First-principles data

formula	space group	case	functional	volume [Å³/atom]	experiment
Cd2HgZnTe4 (cadmium mercury zinc telluride)	P-4m2, no. 115	-	AM05	33.5	-
ordered Mg0.75Cd0.25O	Cmmm, no. 65	-	BEEF-vdW	10.8	-
lanthanum monoxide	I-43m, no. 217	-	DFT-r2SCAN	26.1	-
BaAl2As2 (barium aluminum arsenide)	R-3m, no. 166	-	PET-OMat-S (machine-learned potential)	27.0	-
RhAl4 intermetallic	R-3m, no. 166	-	DFT-PBEsol	15.3	-
V7Re	I4/mmm	-	DFT-HSE06	13.1	-
antiperovskite Ca3OSn	Pm-3m, no. 221	uniaxial strain ε = -1.5% along [111]	rev-vdW-DF2	22.2	unstrained Ca3OSn (Pm-3m): volume 22.59 Å³/atom (diffraction)
MgInAlO4 (magnesium indium aluminum oxide)	R3m, no. 160	-	MACE-MPA-0 (machine-learned potential)	11.5	-